Calculated properties

We ran vdW-DF-cx on HfZrGe2O8 (space group P422) (remark: doubtful) and found that its hole mass (harmonic mean over directions) is 2.059 m_e.
When Bi$_{4}$V$_{4}$O$_{15}$Cl (space group P1, No. 1) is calculated with DFT-r2SCAN, the lattice constant a is 6.931 Å, the lattice constant b is 7.114 Å and the lattice constant c is 7.389 Å.
We ran DFT-PBE on corundum-type Ti2O3 (space group R-3c) and found that its volume is 11 Å³ per atom. Experiment gives it a volume of 10.44 Å³/atom (diffraction).
When the neutral point defect V$_{Si}$ in Si$_{2}$N$_{2}$O (space group Cmc2$_{1}$, No. 36) (30-atom supercell) is calculated with DFT-PBEsol, the mean outward shift of the defect site's first shell of neighbours is 0.086 Å and the largest shift of a host atom is 0.235 Å.
When MgMnN$_{2}$ (space group I-42d, No. 122) is calculated with MACE-MPA-0 (machine-learned potential), the volume is 12 Å³ per atom.
We ran DFT-PBEsol on the (11-20) facet of HfZrCN (space group R3m, No. 160) (thickness t = 6.5 Å) and found that its surface energy is 3.3 J/m².
We ran WC on a (100) film of Y2O3 (about 11 Å thick, with S for the outermost O) and found that its ionization energy is 5.3 eV.
We ran DFT-PBE on the (1 0 0) facet of ordered Ge$_{0.5}$Si$_{0.5}$O$_{2}$ (space group Pmn2$_{1}$, No. 31) (thickness t = 7.0 Å) (remark: doubtful: it includes the strain energy of another functional's geometry) and found that its surface energy is 2.2 J/m².
We ran PET-MAD-S 1.6+D3(BJ) (machine-learned potential) on SnSSe (space group P3m1, No. 156) and found that its volume is 24 Å³ per atom.
When a neutral Mg vacancy in MgAl2O4 spinel (space group Fd-3m) (28-atom cell, from the pure elements) is calculated with MACE-MPA-0 (machine-learned potential), the formation energy is 8.7 eV.
We ran PET-OMat-S (machine-learned potential) on Co$_{2}$PdPt$_{3}$Ni$_{2}$ (space group Amm2, No. 38) and found that its bulk modulus is 177 GPa.
When the (0 1 0) facet of InGaAlP$_{3}$ (space group Cm, No. 8) (thickness t = 5.9 Å) is calculated with DFT-PBEsol, the mean distance to the nearest neighbour is 2.370 Å, the distance between the film's outermost nuclei is 4.508 Å and the shortest distance between two atoms is 2.312 Å.
We ran DFT-PBE on Na$_{2}$BiSbO$_{6}$ (space group R3, No. 146) and found that its static dielectric constant is 9.
When the neutral point defect V$_{Fe}$ in L12 Fe$_{3}$Pt (space group Pm-3m, No. 221) (32-atom supercell) is calculated with DFT-PBEsol, the density of states within about 0.4 eV of the Fermi level is 1.091 states/eV per atom, the spin polarisation near the Fermi level is -43.79 % and the largest spin moment on one atom is 2.795 μB.
When S substituting for P (next to 2 P) in HgP4 (space group P21/c) (1 in 24) is calculated with PBEsol+D3(BJ) (remark: doubtful: it includes the strain energy of another functional's geometry), the substitution energy is 0.2 eV.
When a two-dimensional crystal of CdI2-type HfSe$_{2}$ (N = 3 layers) is calculated with GLLB-SC, the calculated band gap is 1.0 eV. When bulk HfSe2 (P-3m1) is measured, the band gap is 1.1 eV.
We ran optB88-vdW on a two-dimensional crystal of CdTeMoO$_{6}$ (space group P-42$_{1}$m, No. 113) (N = 2 layers) and found that its electron affinity is 5.2 eV.
We ran DFT (LDA) on the point defect Sb$_{C}$ in SnCSi$_{6}$ (space group R3m, No. 160) (1 of 4 replaced) (remark: doubtful: it includes the strain energy of another functional's geometry) and found that its substitution energy is -1.8 eV.
When the (001) surface of Ta2WSi6 (space group C222) (13.1 Å film) is calculated with DFT-r2SCAN, the density of states within about 0.2 eV of the Fermi level is 0.546 states/eV per atom.
We ran DFT-PBEsol on the neutral point defect Pt$_{Mg}$ in MgPtO$_{2}$ (space group R-3m, No. 166) (28-atom supercell) and found that its density of states within about 0.4 eV of the Fermi level is 0.634 states/eV per atom.
When a sheet of Bi2Sb4Te9 (space group C2/m) (1 layer) is calculated with DFT (LDA) (remark: doubtful: it includes the strain energy of another functional's geometry), the formation energy is -0.1 eV per atom.
When the (0 1 0) facet of Be$_{2}$CdZnTe$_{3}$Se (space group Cm, No. 8) (thickness t = 4.1 Å) is calculated with DFT-PBEsol, the electron affinity is 3.0 eV.
When the (001) surface of Pd (space group Fm-3m) (17.7 Å film) is calculated with DFT-PBE, the density of states within about 0.2 eV of the Fermi level is 2.257 states/eV per atom.
We ran vdW-DF-C09 on the point defect Cu$_{Zn}$ in Mg$_{2}$ZnO$_{3}$ (space group P-3m1, No. 164) (1 of 6 replaced) (remark: doubtful: it includes the strain energy of another functional's geometry) and found that its substitution energy is 2.4 eV.
When the (0 0 1) facet of cubic CoSe$_{2}$ (space group Pa-3, No. 205) (thickness t = 5.8 Å) is calculated with DFT-PBEsol (remark: doubtful: it includes the strain energy of another functional's geometry), the surface energy is 0.7 J/m².
When a two-dimensional crystal of MoSeTe (space group R3m, No. 160) (1L nanosheet) is calculated with DFT (LDA) (remark: doubtful), the electron affinity is 4.2 eV.
When Lu$_{2}$GaAlO$_{6}$ (space group R3, No. 146) is calculated with PBE0, the calculated band gap is 6.6 eV.
When rock-salt ScN (space group Fm-3m, No. 225) is calculated with DFT-PBEsol, the volume is 11 Å³ per atom. Measurements on it find a volume of 10.94 Å³/atom (diffraction).
We ran rev-vdW-DF2 on the neutral point defect Sb$_{Ge}$ (site 2 of 2) in ScGe$_{2}$SbTe$_{5}$ (space group P3m1, No. 156) (36-atom cell, chemical potentials of the pure elements) (remark: doubtful) and found that its formation energy is 0.7 eV.
We ran PET-OMat-S (machine-learned potential) on the point defect Ga$_{Si}$ (site 5 of 5) in ordered Sn$_{0.0625}$Ge$_{0.0625}$Si$_{0.875}$ (space group P-42m, No. 111) (1 of 28 replaced) and found that its substitution energy is 0.3 eV.
When Nb (space group Im-3m, No. 229) is calculated with DFT-PBEsol, the lattice constant a is 3.270 Å, the density is 8.826 g/cm³, the mean distance to the nearest neighbour is 2.832 Å and the mean distance from Nb to its 8 nearest neighbours is 2.832 Å. As measured, it has a = 3.3 Å (body-centred cubic, 300 K, X-ray diffraction) and a density of 8.57 g/cm³ (bc cubic, 293 K).
We ran HSE03 on the point defect Mn$_{Ti}$ in TiTaO$_{4}$ (space group I4$_{1}$md, No. 109) (x_Mn = 25%) and found that its net spin moment of the cell is 6.988 μB and its largest spin moment on one atom is 4.126 μB.